{"compound": "zinc-blende GaP", "method": "DFT-PBE", "lattice constant a [Å]": 5.504, "measured": "a = 5.45 Å (300 K)"}
{"compound": "rock-salt LuSe", "space_group": "Fm-3m", "method": "DFT-PBE", "lattice constant a [Å]": 5.632, "measured": "a = 5.576 Å (diffraction)"}
{"compound": "rutile SnO2", "system": "Fe_Sn, 1 in 8", "method": "DFT-PBE", "lattice constant a [Å]": 4.781, "lattice constant c [Å]": 3.194, "mean distance from the doped site to its 6 nearest neighbours [Å]": 1.949, "change in volume per atom [%]": -2.923}
{"compound": "hexagonal TaB2", "system": "Nb_Ta, 12.5% Nb", "method": "DFT (r2SCAN)", "lattice constant a [Å]": 3.091, "lattice constant c [Å]": 3.318, "mean distance from the doped site to its 12 nearest neighbours [Å]": 2.440, "change in volume per atom [%]": 0.117}
{"compound": "MoSSe", "space_group": "#187", "system": "P_Se, 1 in 8", "method": "r2SCAN+D3(BJ)", "lattice constant a [Å]": 3.236, "lattice constant c [Å]": 12.50, "mean distance from the doped site to its 3 nearest neighbours [Å]": 2.377, "change in volume per atom [%]": -1.257}
{"compound": "Hf3Ge2", "space_group": "#127", "system": "As_Ge, 1 in 12", "method": "DFT-PBEsol", "lattice constant a [Å]": 7.098, "lattice constant c [Å]": 3.652, "mean distance from the doped site to its 9 nearest neighbours [Å]": 2.767, "change in volume per atom [%]": -0.075}
{"compound": "Mo2SSeTe2", "space_group": "#156", "method": "r2SCAN+rVV10", "lattice constant a [Å]": 3.384, "lattice constant c [Å]": 13.49}
{"compound": "SnGe2N4", "space_group": "#11", "system": "Sb_Ge (site 1 of 2), 1 in 12", "method": "DFT-PBEsol", "lattice constant a [Å]": 8.338, "lattice constant b [Å]": 3.229, "lattice constant c [Å]": 8.339, "mean distance from the doped site to its 4 nearest neighbours [Å]": 2.024, "change in volume per atom [%]": 1.997}
{"compound": "MgCdZnO3", "space_group": "#156", "method": "DFT-PBE", "lattice constant a [Å]": 3.141, "lattice constant c [Å]": 7.807}
{"compound": "BiSbSeTe2", "space_group": "P1", "system": "Sn substituting for Bi (next to 4 Se and 2 Te), 1 in 6", "method": "PBE+D3(BJ)", "lattice constant a [Å]": 4.228, "lattice constant b [Å]": 7.289, "lattice constant c [Å]": 10.21, "mean distance from the doped site to its 6 nearest neighbours [Å]": 2.992, "change in volume per atom [%]": -1.192}
{"compound": "WMoTe4", "space_group": "#187", "system": "P_Te (next to 3 Mo), 1 in 16", "method": "rVV10", "lattice constant a [Å]": 3.587, "lattice constant c [Å]": 14.09, "mean distance from the doped site to its 3 nearest neighbours [Å]": 2.421, "change in volume per atom [%]": -1.526}
{"compound": "AgBiSCl2", "space_group": "#63", "method": "DFT-PBEsol", "lattice constant a [Å]": 3.979, "lattice constant b [Å]": 13.57, "lattice constant c [Å]": 8.600, "density [g/cm³]": 6.006, "mean distance to the nearest neighbour [Å]": 2.624, "shortest distance between two atoms [Å]": 2.412, "measured": "a = 3.971, b = 13.712, c = 8.824 Å (diffraction, on the paper's own axes)"}
{"compound": "GeSi9", "space_group": "#8", "method": "DFT-PBE", "lattice constant a [Å]": 12.88, "lattice constant b [Å]": 3.885, "lattice constant c [Å]": 9.512}
{"compound": "AlBN2", "space_group": "#156", "system": "under -2% of biaxial strain in the (0001) plane (on the ordered crystal's own axes)", "method": "DFT-PBEsol", "lattice constant a [Å]": 2.785, "lattice constant c [Å]": 9.410}
{"compound": "matlockite-type CaHBr", "method": "PBE+D3(BJ)", "lattice constant a [Å]": 3.824, "lattice constant c [Å]": 7.778, "density [g/cm³]": 3.532, "mean distance to the nearest neighbour [Å]": 2.532, "mean spacing of the layers [Å]": 7.778, "measured": "a = 3.858, c = 7.911 Å (diffraction), density 3.38 g/cm³ (PbClF type, 298 K)"}
{"compound": "Be2Ir4GaAl", "space_group": "#166", "system": "Ge_Al, 1 in 4", "method": "DFT (r2SCAN)", "lattice constant a [Å]": 4.121, "lattice constant c [Å]": 20.20, "mean distance from the doped site to its 8 nearest neighbours [Å]": 2.510, "change in volume per atom [%]": 0.205}